{"compound": "β-diplatinum silicide", "experiment": "Pt2Si (I4/mmm): formation enthalpy -190 kJ/mol (298.15 K, calorimetry)", "method": "vdW-DF2", "remark": "doubtful: it includes the strain energy of another functional's geometry", "enthalpy of formation [eV atom⁻¹]": -0.28}
{"compound": "Pt₈GeSi₃", "space_group": "C2/m, #12", "method": "GGA-PBEsol", "enthalpy of formation [eV atom⁻¹]": -0.66}
{"compound": "Ga3Al2PSb2As2", "space_group": "Cm", "method": "PBE+D3", "remark": "doubtful: it includes the strain energy of another functional's geometry", "enthalpy of formation [eV atom⁻¹]": -0.30}
{"compound": "Al3GaF12", "space_group": "Im-3m", "method": "GGA-PBEsol", "enthalpy of formation [eV atom⁻¹]": -3.27}
{"compound": "In₄AsP₃", "space_group": "Amm2, #38", "method": "GGA-PBE", "enthalpy of formation [eV atom⁻¹]": -0.22}
{"compound": "silica", "space_group": "P6₂22, #180", "experiment": "SiO2 (alpha, P3121): formation enthalpy -910.94 kJ/mol (298 K)", "method": "r²SCAN", "remark": "doubtful: it includes the strain energy of another functional's geometry", "enthalpy of formation [eV atom⁻¹]": -2.92}
{"compound": "TiMoN₂", "space_group": "P-3m1, #164", "method": "PET-OMAD-S (machine-learned potential)", "enthalpy of formation [eV atom⁻¹]": -1.16}
{"compound": "LaCuAl₃", "space_group": "I4mm, #107", "method": "GGA-PBEsol", "remark": "doubtful: it includes the strain energy of another functional's geometry", "enthalpy of formation [eV atom⁻¹]": -0.47}
{"compound": "In₄AlGa₃O₁₂", "space_group": "R3, #146", "method": "GGA-PBE", "enthalpy of formation [eV atom⁻¹]": -1.77}
{"compound": "Au₃Y₃SeS₅", "space_group": "R3, #146", "method": "PET-OMat-S (machine-learned potential)", "enthalpy of formation [eV atom⁻¹]": -1.09}
{"compound": "chalcopyrite copper indium sulfide", "experiment": "formation enthalpy -222 kJ/mol (give or take 0.034, from 902 to 1,110 K, by Knudsen-cell mass spectrometry)", "method": "GGA-PBE", "enthalpy of formation [eV atom⁻¹]": -0.50}
{"compound": "Al4PAs3", "space_group": "Cm", "method": "LDA", "remark": "doubtful: it includes the strain energy of another functional's geometry", "enthalpy of formation [eV atom⁻¹]": -0.52}